Computed values

Calculations on Sb2GeO5 (Imm2) with PBE+D3(BJ) yield a formation energy of -0.97 eV per atom.
With r2SCAN, we obtain for Si6C5Ge (P3m1) (remark: doubtful) a DOS within ~0.4 eV of EF of 0.135 states/eV per atom.
Calculations on Nb4W2C3 (C2/m) with r2SCAN yield a density of 10.60 g/cc, a mean distance to the closest neighbouring atom of 2.158 Å, a lattice parameter along the a axis of 16.17 Å, a lattice parameter b of 3.100 Å, a length of lattice vector c of 4.846 Å and a β (conventional cell) of 90.16 deg.
Calculations on GeBi2Sb2Te7 (P3m1) ((0001) in-plane biaxial strain of +1.5%, no out-of-plane cell relaxation) with rev-vdW-DF2 yield an energy relative to the unstrained structure of 4.022 meV per atom and an average in-plane stress (tensile positive) of 1.318 GPa.
With HSE06, we obtain for GaInO3 (Cm) a theoretical electronic band gap of 2.75 eV. Experimentally, GaInO3 (β-Ga2O3 type, C2/m) has a band gap of 3.3 eV (approximate).
With r2SCAN, we obtain for Li4CoZnIn2 (R3m) ((10-10) in-plane biaxial strain of +1.6%, no out-of-plane cell relaxation) a DOS within ~0.2 eV of EF of 0.445 states/eV per atom.
Calculations on Hf2Zr2SnS10 (P-3m1) with PET-OMAD-S+D3(BJ) (machine-learned potential) yield an atomic volume of 20.5 A^3/atom.
Calculations on Hf2NbTiO8 (P-42m) with PBEsol (remark: doubtful: the run may have ended in a false, metastable or unconverged electronic or spin state) yield a magnetic moment of 0.00 Bohr magnetons per atom.
Calculations on CrReCo2P2 (Pmn21) with PET-OMat-S (machine-learned potential) yield a formation energy of -0.47 eV per atom.
With SCAN, we obtain for MgAl2TiO6 (P4/mmm) a formation energy of -2.70 eV per atom.
Calculations on HfMoN2 (P-3m1) (-1% biaxial strain in the (0001) plane) with LDA yield an atomic volume of 10.3 A^3/atom.
With PBE, we obtain for InScF6 (P-3m1) (on the lattice of YScF6) a mean distance to the closest neighbouring atom of 2.182 Å and an average In-site bond length (8 nearest neighbors) of 2.253 Å.
With EAM (force field), we obtain for PtNi4Cu5 (P4/mmm) (remark: doubtful: it relaxed to a cell whose proportions differ from the given one's by over 8%) an atomic volume of 11.9 A^3/atom.
With PBEsol, we obtain for trirutile MgTa2O6 (under 8 GPa) a lattice parameter along the a axis of 4.659 Å, a length of lattice vector c of 9.095 Å, a density of 8.111 g/cc, a mean distance to the closest neighbouring atom of 1.975 Å, a shortest Ta nearest-neighbour distance of 1.964 Å and a first-shell Ta bond distance (max.) of 1.983 Å. As measured, MgTa2O6 (P42/mnm) at ambient pressure has a = 4.719, c = 9.213 Å (polycrystal, X-ray diffraction).
Calculations on Mg3P2 (Pn-3m) (+1.5% biaxial strain parallel to (111)) with GW (G0W0 from PBE) yield a theoretical electronic band gap of 1.54 eV. Measurements on unstrained Mg3P2 (Ia-3) find a band gap of 1.6 eV (approximate value).
With vdW-DF-C09, we obtain for ordered Sn0.875Ge0.125O (Cm) (remark: doubtful: it relaxed to a cell whose proportions differ from the given one's by over 8%) an atomic volume of 16.6 A^3/atom.
Calculations on Cs2NaBiI6 (Fm-3m) (+1.5% biaxial strain parallel to (111)) with r2SCAN yield a theoretical smallest valence-to-conduction band gap at the same k-point of 2.788 eV.
Calculations on AuCuSn2 (Pnnm) (+3% biaxial strain in the (100) plane, other dimensions held) with PBE yield a mean distance to the closest neighbouring atom of 2.755 Å, a shortest Au nearest-neighbour distance of 2.664 Å and a first-shell Au bond distance (max.) of 2.934 Å.
With PBE0@PBE, we obtain for cubic HfO2 a theoretical smallest valence-to-conduction band gap at the same k-point of 6.357 eV. Experiment gives HfO2 (monoclinic, P21/c) a smallest direct gap of 5.61 eV (powder, 300 K, diffuse reflectance).
With PET-OMat-S+D3(BJ) (machine-learned potential), we obtain for LiCuS (P63/mmc) ((0001) in-plane biaxial strain of +3%, no out-of-plane cell relaxation) an energy relative to the unstrained structure of 20.86 meV per atom and an average in-plane stress (tensile positive) of 7.283 GPa.
Calculations on MoSeTe (Pm) with optB88-vdW yield an atomic volume of 24.5 A^3/atom.
With PBEsol, we obtain for ScTiPt2 (Amm2) a formation energy of -1.00 eV per atom.
With PBE+D3, we obtain for InAl2PAs2 (Cm) an atomic volume of 24.0 A^3/atom.
Calculations on ZnSnO3 (C2/m) (uniaxially strained by +3% along [001]) with rigid-ion Morse (force field) yield an energy relative to the unstrained structure of 4.146 meV per atom and a stress along the uniaxial loading direction (positive for tension) of 3.761 GPa.
With revPBE, we obtain for Mn2Fe5Co (Amm2) (remark: doubtful: it includes the strain energy of another functional's geometry) a formation energy of 0.11 eV per atom.
Calculations on wurtzite SiGe (P63mc) (-1.2% uniaxial strain along [11-20]) with PBE0 yield a theoretical smallest valence-to-conduction band gap at the same k-point of 1.817 eV.
Calculations on BiSbCl3I3 (P3) with r²SCAN+D3(BJ) (remark: doubtful: it includes the strain energy of another functional's geometry) yield a formation energy of -0.89 eV per atom.
Calculations on ordered PdGe0.25Si0.75 (Pm) with PBE yield a formation energy of -0.51 eV per atom.
Calculations on Hg4TeSSe2 (Pm) with Stillinger-Weber (force field) yield an isotropic shear modulus μ (Hill approximation) of 18.06 GPa, a Young's modulus (Voigt–Reuss–Hill average) of 48.57 GPa, a Poisson's ratio νH in the Hill approximation of 0.344, a longitudinal sound velocity vl (polycrystalline) of 3.060 km/s, a vt (polycrystal) of 1.490 km/s and a θD from elastic constants of 163.0 K.
Calculations on NbWAl10 (R-3) (uniaxially strained by -2% along [0001]) with rSCAN yield a DOS within ~0.4 eV of EF of 0.185 states/eV per atom.
With GFN1-xTB (tight binding), we obtain for ZrTi4N5 (R-3m) (+1.6% biaxial strain in the (0001) plane) an energy relative to the unstrained structure of 7.241 meV per atom and an average in-plane stress (tensile positive) of 6.760 GPa.
With r2SCAN, we obtain for Nb2AsP (Cm) (-4.5% uniaxial strain along [100]) a DOS within ~0.4 eV of EF of 0.231 states/eV per atom, an energy relative to the unstrained structure of 23.39 meV per atom and a stress along the uniaxial loading direction (positive for tension) of -9.956 GPa.